DFT results

formula  symmetry  case  expt.  theory  remark  result
AlGaAg2O4  C2/m  at a pressure of 5 GPa  -  PBE+D3(BJ)  -  harmonic mean of the directional hole effective masses 1.136 mₑ
Ir6TaBaSi4  P6/mmm  -  -  DFT (PBEsol)  -  enthalpy of formation -0.39 eV/atom
Ni4CoFe5  C2/m  shear strain of +2.25% between the [010] and [001] directions  -  DFT (PBE)  -  mean nearest-neighbour (NN) spacing 2.493 Å; shortest center-to-vertex distance in the Co coordination polyhedron 2.491 Å; longest Co–X distance (X = first-shell neighbor) 2.579 Å
InS  -  sheet  -  DFT (PBEsol)  -  ionization energy 6.55 eV
ferroelectric lithium metatantalate  R3c  -  shear modulus 92.02 GPa (trigonal, 298 K, Hill average of single-crystal elastic constants), Young's modulus 200 GPa (approximate value), C11 228 GPa (single crystal, 298 K, constant electric field), C12 47 GPa (single crystal, 298 K), C13 80 GPa (trigonal, single crystal, 293 K, ultrasonic), C33 275 GPa (trigonal, single crystal, constant electric field)  SevenNet-0 (machine-learned potential)  -  G_VRH 71.96 GPa; Young's modulus (Voigt–Reuss–Hill average) 178.3 GPa; C11 197.2 GPa; C12 53.38 GPa; C13 75.44 GPa; C33 230.4 GPa
NiFe  Pm-3m  -  Fe0.5Ni0.5 (alloy, Fm-3m): ordered moment 2.6 μB (for Fe, neutron diffraction and magnetometry)  DFT (PBE)  -  DOS near E_F (about ±0.2 eV) 1.576 states/eV per atom; electron spin polarization in an energy window around E_F -81.58 %; largest local spin magnetic moment μ_spin 2.790 Bohr magnetons
Fe (elemental iron)  Fm-3m  -  Fe (Im-3m): volume 11.76 Å³/atom (298 K, diffraction)  EAM (force field)  -  V/N 12.2 A^3/atom
4H-carborundum  -  under biaxial strain of +4.5% in the (0001) plane  -  revPBE  -  strain energy per atom 66.75 meV/atom; mean in-plane stress (negative in compression) 20.90 GPa
LaLuO2S  P3m1  -1.5% biaxial strain in the (0001) plane  -  SevenNet-l3i5 (machine-learned potential)  without LO-TO splitting  highest optical phonon frequency at Γ 671 1/cm
Ag5PS4Cl2  Amm2  +2% [001] uniaxial strain  unstrained Ag5PS4Cl2 (Amm2): optical gap 2.71 eV (at room temperature, by diffuse reflectance)  r2SCAN meta-GGA  -  calculated VBM–CBM gap 1.81 eV
NbP (niobium monophosphide)  P63/mmc  -  NbP (non-centrosymmetric body-centred tetragonal (NbAs type), I41md): highest zone-centre phonon 389.2 cm⁻¹ (single crystal, 300 K, polarized micro-Raman)  DFT (PBE)  without LO-TO splitting  highest optical phonon frequency at Γ 382 1/cm
HgCd2SSe2  I-4m2  -  -  SevenNet-l3i5 (machine-learned potential)  -  V/N 29.0 A^3/atom